Simulation summary

According to r2SCAN+D3(BJ), C4F12O5Sb2 (C2/c) has a V/N of 13.9 A^3/atom. When it is measured, the volume is 14.76 Å³/atom (diffraction).

At the PET-MAD-S 1.6 (machine-learned potential) level, Ru2As3Bi (Pm, monoclinic) shows a compression modulus of 142 GPa.

At the r2SCAN meta-GGA level, Au4Ni3 (I4/mmm, tetragonal) (uniaxially strained by -2.4% along [100]) shows a total magnetic moment per atom of 0.18 μB per atom.

According to PET-OMAD-S (machine-learned potential), CdSnSe2 (P4/mmm, tetragonal) has a V/N of 24.1 A^3/atom.

At the rev-vdW-DF2 level, CrPt4Zn (P4/mmm) (remark: not the ground state) shows a total magnetic moment per atom of 0.07 μB per atom.

At the GGA-PBEsol level, IrCo3Ti2 (R-3m, rhombohedral) ([11-20], [0001] shear strain component = +1.12%) shows a DOS within ~0.2 eV of EF of 1.373 states/eV per atom, a strain-induced change in total energy of 0.587 meV/atom and a shear stress τ of 1.327 GPa.

According to r2SCAN+rVV10, Cd3SnSe3Te (Amm2) (on the lattice of Pb3SnSe3Te) has a DOS within ~0.2 eV of EF of 0.072 states/eV per atom.

According to rVV10, C28H12F4N4O2S2 (P-1) (at 3 GPa) has a V/N of 9.7 A^3/atom. As measured, C28H12F4N4O2S2 (P-1) at ambient pressure has a volume of 11.58 Å³/atom (298 K, diffraction).

At the PET-OMat-S (machine-learned potential) level, RuCo4Al5 (P4/mmm) shows a V/N of 12.0 A^3/atom.

According to PET-MAD-S 1.6 (machine-learned potential), B7P3As2Sb2 (R3m) has a compression modulus of 137 GPa.

At the GGA-PBEsol level, CsRb2ReO4 (I-4) (-3.6% uniaxial strain along [110]) shows a lattice constant c of 8.367 angstrom, a ρ_calc of 5.304 g/cc, a mean distance to the closest neighbouring atom of 2.199 angstrom, a smallest first-neighbour distance of oxygen of 1.829 angstrom, a distance from oxygen to the furthest atom in its first coordination sphere of 1.834 angstrom and a ⟨ε⊥⟩ of 1.839 %.

According to PET-OMAD-S (machine-learned potential), Sr3Sb2O8 (R-3m, rhombohedral) ((0001) in-plane biaxial strain of -1%) has a V/N of 15.4 A^3/atom.